First-principles data

PBE+D3(BJ) gives GaTe (P63/mmc) (on the lattice of GaSe) an incompressibility of 71 GPa. Experiment gives GaTe (C2/m) a bulk modulus of 30 GPa (lattice constants under pressure).